Calculated properties

We ran HSE06 on CuGePSe (11-20) in No. 160 (5.8 Å film) and found that its work function is 5.63 eV.
When tetragonal silver indium sulfide is calculated with r²SCANh, the calculated widest gap near the Fermi level is 1.410 eV and the calculated gap between filled and empty levels is 1.410 eV. In the lab, it shows a band gap of 1.87 eV (300 K).
We ran r²SCAN+SOC on the Ga_Al defect (site 4 of 5) in Ag2Cu5Al5 in No. 156 (20% Ga) and found that its density of states within about 0.4 eV of the Fermi level is 0.286 states/eV per atom.
We ran PET-MAD-S 1.6 (machine-learned potential) on RaGaAs in No. 156 and found that its formation energy is -0.67 eV/atom.
We ran PBEsol on AgInS2O8 in No. 12 and found that its shear modulus (Hill average) is 19.74 GPa, its Young's modulus (Hill average) is 50.32 GPa, its highest zone-centre vibration of the computed cell is 1235 cm⁻¹, its Poisson's ratio (Hill average) is 0.275, its longitudinal speed of sound in a polycrystal is 3.897 km/s and its transverse speed of sound in a polycrystal is 2.172 km/s.
We ran LDA on the I_Se defect (site 1 of 3) in ordered SiS0.5Se1.5 in No. 8 (1 in 24) (remark: doubtful: it relaxed to a cell whose proportions differ from the given one's by over 8%) and found that its net spin moment of the cell is 0.750 μB and its largest spin moment on one atom is 0.157 μB.
When the Al_Sb^0 defect (next to 4 Al) in Ga2Al4P3Sb3 in No. 6 (48-atom cell) is calculated with r2SCAN, the mean outward shift of the defect site's first shell of neighbours is -0.108 Å and the largest shift of a host atom is 0.276 Å.
When the La_Y defect in YTaN2 in No. 166 (1 in 7) is calculated with r²SCAN+rVV10, the substitution energy is 1.21 eV.
When CsCaSbCl6 (11-20) in No. 149 (3.5 Å film) is calculated with r2SCAN, the surface energy is 0.22 J/m2.
We ran PBEsol on Ti12Fe3Co in No. 12 and found that its volume is 14.3 Å³/atom.
We ran r²SCAN50 on InGa6P2As5 in No. 44 and found that its calculated widest gap near the Fermi level is 3.608 eV and its calculated gap between filled and empty levels is 3.608 eV.
When Ta6MnFeIr8 in Immm is calculated with OFR2, the density of states within about 0.4 eV of the Fermi level is 0.582 states/eV per atom, the spin polarisation near the Fermi level is 5.75 % and the largest spin moment on one atom is 2.265 μB.